Computed values

1. GaCo<sub>4</sub>Tb (space group P6/mmm): r2SCAN (remark: 4f moments left out) largest local moment 1.78 μB, J<sub>s</sub> 0.00 T, unsigned degree of spin polarisation at E<sub>F</sub> 0.00 %, ferromagnetic stabilization energy relative to the lowest competing magnetic order -19 meV per magnetic atom; vs experimental value: GaCo4Tb (alloy, P6/mmm): saturation moment per atom = 0.6667 μB (4 K, magnetisation to 9 T)
2. zinc blende gallium mononitride (space group F-43m), carriers: electrons: a model fitted to full electron-phonon transport (PBEsol, on bands fitted to HSE06's) maximum n-type power factor (direction-averaged, from a model fitted to full matrix elements) 24 μW/(cm K²)
3. CoSrF<sub>6</sub> (space group R-3m): r2SCAN+U ρ<sub>calc</sub> 4.45 g/cm3, energy relative to competing phases -89 meV/atom
4. ZnCrO4 (space group Cmcm): DD-RSH-CAM with spin-orbit coupling theoretical excess of the smallest direct bandgap over the fundamental bandgap at the DD-RSH-CAM level 0.00 eV
5. Al<sub>5</sub>Si (space group P4/mmm), spin-orbit: if heavy: anisotropic Eliashberg theory in r2SCAN anisotropic Eliashberg T<sub>c</sub> (r2SCAN, with any spin-orbit correction) 9.8 K
6. Bi<sub>4</sub>In<sub>4</sub>K<sub>3</sub>(100) surface (space group Immm): r2SCAN+rVV10 vacuum work function 3.11 eV
7. MgZnSiTe4 (space group I-4): at 0 K, r2SCAN maximum r<sub>ij</sub>^S 5.68 pm/V, maximum clamped electro-optic figure of merit n³r 116.5 pm/V, clamped n³r/ε in the optimal direction (ε parallel to the applied field) 11.90 pm/V
8. GaIn<sub>2</sub>TlTe<sub>4</sub> (space group I222): r2SCAN (remark: without LO-TO splitting) highest Γ-point phonon frequency 206 cm⁻¹
9. AgBS<sub>2</sub>(211) surface (space group I-42d): r2SCAN surface energy per unit area 0.33 J/m^2
10. SnCdCu<sub>2</sub>Te<sub>3</sub>S (space group Cm): r2SCAN+rVV10 shear modulus μ 21 GPa, elastic modulus (E) 56 GPa
11. Ca2GeVO6 (space group P21/c): r2SCAN+U bulk elastic modulus 194 GPa
12. ScY<sub>6</sub>S<sub>8</sub> (space group Fm-3m): r2SCAN plasma energy ħω_p (r2SCAN) 4.36 eV, 300 K resistivity of 8-nm-wide square nanowires calculated with the r²SCAN functional 39.7 μΩ·cm, electron-phonon resistivity at 77 K in the Ziman approximation 4.48 μΩ·cm, τ<sub>Drude</sub> (300 K, r2SCAN) 8.6 fs, temperature coefficient of resistivity (TCR) due to electron-phonon scattering at 300 K, calculated with r2SCAN 0.367 % per K, r2SCAN electrical resistivity anisotropy ratio (max/min) 1.00